Measurements on AlN (F-43m) find a highest zone-centre phonon of 646 cm⁻¹ (film, infrared spectroscopic ellipsometry). AlN (P42/mnm) (pressure: 3 GPa) was studied in DFT (r2SCAN) (remark: without LO-TO splitting), where its highest-frequency Γ mode without LO–TO splitting equals 847 cm-1.
Ni2GaSi (P63/mmc) was studied in DFT (r2SCAN), where its volumetric mass density equals 7.368 g cm⁻³, its mean nearest-neighbour (NN) spacing equals 2.351 Å, its lattice parameter a equals 3.977 Å, its length of lattice vector c equals 7.083 Å and its mean bond length between the Si site and its 8 nearest neighbours equals 2.528 Å.